Computed values

According to LAK, NbTi2Zr2N5 (space group Immm) has a near-Fermi-level density of states (DOS, window half-width ≈ 0.2 eV) of 0.402 states/eV per atom. At the PBE level, Rb6PAs (space group P-6m2) (remark: doubtful) shows a near-Fermi-level density of states (DOS, window half-width ≈ 0.2 eV) of 0.090 states/eV per atom. According to LDA, FeTa2Zr (space group P4/mmm) has a near-Fermi-level density of states (DOS, window half-width ≈ 0.2 eV) of 0.970 states/eV per atom, an average band velocity magnitude at EF of 3.311 10⁵ m/s, a DOS spin polarization near EF of 3.45 % and a maximum spin magnetic moment on a single atom of 0.586 Bohr magnetons. At the LDA (VWN)+SOC level, fluorite-type Ga2Au shows a near-Fermi-level density of states (DOS, window half-width ≈ 0.2 eV) of 0.314 states/eV per atom and an average band velocity magnitude at EF of 10.67 10⁵ m/s. At the PBEsol level, ordered Hf0.5Ti0.5N (space group P-6m2) shows a near-Fermi-level density of states (DOS, window half-width ≈ 0.2 eV) of 0.273 states/eV per atom and an average band velocity magnitude at EF of 4.204 10⁵ m/s. At the PBEsol level, ordered Hf0.4Ti0.6N (space group C2/m) ((001) plane strained biaxially by +2%) (remark: doubtful: the average over energy may be far from the value at the Fermi level itself, and can even change the other way) shows a near-Fermi-level density of states (DOS, window half-width ≈ 0.2 eV) of 0.404 states/eV per atom. At the r²SCAN level, ReMoC2Se2 (space group P2/m) shows a near-Fermi-level density of states (DOS, window half-width ≈ 0.2 eV) of 0.358 states/eV per atom. According to LDA, TiZrBa2Se6 (space group Pmm2) (at p = 3 GPa) (remark: doubtful: the k-mesh, or the interpolation on it, may be too coarse) has a near-Fermi-level density of states (DOS, window half-width ≈ 0.2 eV) of 0.175 states/eV per atom. According to r²SCAN, WHfN2 (space group P-6m2) (+2.4% (0001) biaxial strain, out-of-plane dimension fixed) has a near-Fermi-level density of states (DOS, window half-width ≈ 0.2 eV) of 0.256 states/eV per atom, an average band velocity magnitude at EF of 2.623 10⁵ m/s, a strain energy of 28.76 meV atom⁻¹ and a mean biaxial stress (tension positive) of 17.04 GPa. According to LDA, InAgAu2 (space group P3m1) has a near-Fermi-level density of states (DOS, window half-width ≈ 0.2 eV) of 0.246 states/eV per atom and an average band velocity magnitude at EF of 10.38 10⁵ m/s. According to PBEsol, L12 NbRu3 (space group Pm-3m) (at 5 GPa) has a near-Fermi-level density of states (DOS, window half-width ≈ 0.2 eV) of 1.063 states/eV per atom and an average band velocity magnitude at EF of 5.084 10⁵ m/s. According to LDA, WNbS3Te (space group P3m1) ((0001) plane strained biaxially by -0.8%) has a near-Fermi-level density of states (DOS, window half-width ≈ 0.2 eV) of 0.461 states/eV per atom. According to LDA, GaIn2Te3 (space group P-3m1) (remark: doubtful) has a near-Fermi-level density of states (DOS, window half-width ≈ 0.2 eV) of 0.384 states/eV per atom. At the LDA level, V3B4 (space group Immm) ((001) plane strained biaxially by +0.8%) shows a near-Fermi-level density of states (DOS, window half-width ≈ 0.2 eV) of 0.399 states/eV per atom, a strain energy of 2.405 meV atom⁻¹ and a mean biaxial stress (tension positive) of 5.630 GPa. According to r²SCAN, Cd3Au2Ni3 (space group Pmmm) (shear strain of +1.12% between the [100] and [001] directions) has a near-Fermi-level density of states (DOS, window half-width ≈ 0.2 eV) of 0.389 states/eV per atom. According to vdW-DF, rutile platinum(IV) oxide has a near-Fermi-level density of states (DOS, window half-width ≈ 0.2 eV) of 0.617 states/eV per atom. At the r²SCAN level, MoVC (space group P3m1) ((11-20) plane strained biaxially by -1%) shows a near-Fermi-level density of states (DOS, window half-width ≈ 0.2 eV) of 0.460 states/eV per atom, an average band velocity magnitude at EF of 4.915 10⁵ m/s, a strain energy of 4.460 meV atom⁻¹ and a mean biaxial stress (tension positive) of -5.977 GPa. At the r2SCAN+D3(BJ) level, simple cubic antimony (remark: doubtful) shows a near-Fermi-level density of states (DOS, window half-width ≈ 0.2 eV) of 0.442 states/eV per atom. Experiment gives FeO (Fm-3m) an ordered moment of 4.03 μB (for Fe, for the composition Fe₀.₉₉O, at 8 K, by neutron diffraction, on a powder). At the r²SCAN level, B8 FeO (space group P63/mmc) shows a near-Fermi-level density of states (DOS, window half-width ≈ 0.2 eV) of 0.670 states/eV per atom, an average band velocity magnitude at EF of 2.047 10⁵ m/s and a maximum spin magnetic moment on a single atom of 3.517 Bohr magnetons. According to rev-vdW-DF2, CdSiPCl (space group P3m1) (remark: doubtful) has a near-Fermi-level density of states (DOS, window half-width ≈ 0.2 eV) of 0.189 states/eV per atom. According to PBEsol, PtCoMn2 (space group P4/mmm) has a near-Fermi-level density of states (DOS, window half-width ≈ 0.2 eV) of 0.545 states/eV per atom, an average band velocity magnitude at EF of 3.442 10⁵ m/s, a DOS spin polarization near EF of 62.91 % and a maximum spin magnetic moment on a single atom of 3.387 Bohr magnetons. At the r²SCAN level, SnInAg7Au (space group Pm) (+0.8% uniaxial deformation along [001]) shows a near-Fermi-level density of states (DOS, window half-width ≈ 0.2 eV) of 0.295 states/eV per atom, a strain energy of 0.135 meV atom⁻¹ and a σ (uniaxial, tension positive) of 0.466 GPa. According to RPBE, Co6MoAl (space group P4/mmm) has a near-Fermi-level density of states (DOS, window half-width ≈ 0.2 eV) of 1.249 states/eV per atom, a DOS spin polarization near EF of -46.42 % and a maximum spin magnetic moment on a single atom of 1.236 Bohr magnetons. According to MS2, a sheet of CoBiSbTe4 has a near-Fermi-level density of states (DOS, window half-width ≈ 0.2 eV) of 0.363 states/eV per atom, a DOS spin polarization near EF of 89.18 % and a maximum spin magnetic moment on a single atom of 1.106 Bohr magnetons. At the PBEsol level, SnMn (space group P2_13) shows a near-Fermi-level density of states (DOS, window half-width ≈ 0.2 eV) of 0.568 states/eV per atom, a DOS spin polarization near EF of -29.60 % and a maximum spin magnetic moment on a single atom of 2.397 Bohr magnetons. According to PBE, NbV2TaSi4 (space group Pmmm) has a near-Fermi-level density of states (DOS, window half-width ≈ 0.2 eV) of 0.623 states/eV per atom. According to PBEsol, In2Ni3Sb2 (space group C2/m) ((001) plane strained biaxially by -1.5%) has a near-Fermi-level density of states (DOS, window half-width ≈ 0.2 eV) of 0.429 states/eV per atom, a strain energy of 4.169 meV atom⁻¹ and a mean biaxial stress (tension positive) of -2.523 GPa. According to RPBE, PdRuSc (space group Imma) has a near-Fermi-level density of states (DOS, window half-width ≈ 0.2 eV) of 0.764 states/eV per atom. At the LDA level, Sn4Cu2AuCo (space group P3m1) shows a near-Fermi-level density of states (DOS, window half-width ≈ 0.2 eV) of 0.395 states/eV per atom. At the LAK level, FeNiRbAs2 (space group I-4m2) shows a near-Fermi-level density of states (DOS, window half-width ≈ 0.2 eV) of 0.421 states/eV per atom. According to PBE, La3InB (space group Pm-3m) (on the lattice of La3InC) has a near-Fermi-level density of states (DOS, window half-width ≈ 0.2 eV) of 0.961 states/eV per atom, a Voigt–Reuss–Hill shear modulus of 24.98 GPa, an E_VRH of 64.87 GPa, an elastic modulus C11 of 86.29 GPa, an elastic modulus C12 of 37.26 GPa and an elastic modulus C44 of 25.30 GPa. At the r2SCAN+rVV10 level, Y3TiO6 (space group P-62m) shows a near-Fermi-level density of states (DOS, window half-width ≈ 0.2 eV) of 0.408 states/eV per atom, a DOS spin polarization near EF of 80.58 % and a maximum spin magnetic moment on a single atom of 0.676 Bohr magnetons.